Calculated properties

| Compound | Symmetry | Case | Theory | Result | observed |
|---|---|---|---|---|---|
| potassium copper manganese oxide KCuMnO3 | No. 15 | - | r²SCAN | net moment 0.0 μB/atom | - |
| sodium strontium phosphide NaSrP | No. 189 | - | HSE06 | theoretical band gap 2.0 eV | - |
| rutile-type vanadium difluoride | - | - | r²SCAN | energy of formation -3.0 eV/atom | - |
| sodium calcium gallium nitride NaCaGaN2 | No. 10 | - | HSE06 | theoretical least direct gap 1.72 eV | - |
| strontium calcium technetium oxide SrCaTc2O6 | No. 26 | transition: Néel | r²SCAN fit to orders | Curie-Weiss temperature by the fit to orders -1319 K; magnon bandwidth by the fit to orders 207 meV; magnon speed by the fit to orders 72.2 km/s | - |
| Cs4ZrSnBi4 | I222 | - | HSE06 | volume 49 Å³/atom | - |
| lanthanum nickel iodide La2Ni2I | No. 10 | - | r²SCAN | density 6.54 g/cm³; energy above competing phases 74 meV/atom; cohesive energy 4.39 eV/atom; states at Fermi level 0.60 per eV per atom | - |
| calcium europium oxide CaEuO2 | No. 123 | - | r²SCAN | energy of formation -3.1 eV/atom | - |
| DyPo2 | No. 63 | - | r²SCAN | density 9.55 g/cm³; energy above competing phases 71 meV/atom; states at Fermi level 0.28 per eV per atom | - |
| Th-Nb-In-Sn compound Th3NbInSn4 | No. 63 | - | PBEsol, at 300 K with vibrations | volume at 300 K with vibrations by PBEsol 25.99 Å³ per atom | - |
| Ni8Os6Be15 | Fm-3m | - | r²SCAN | volume 9 Å³/atom | - |
| Th-Os compound ThOs2 | No. 194 | non-spin-polarized | PBE | volume 19 Å³/atom | ThOs2 (Fd-3m): volume 19.13 Å³/atom (diffraction) |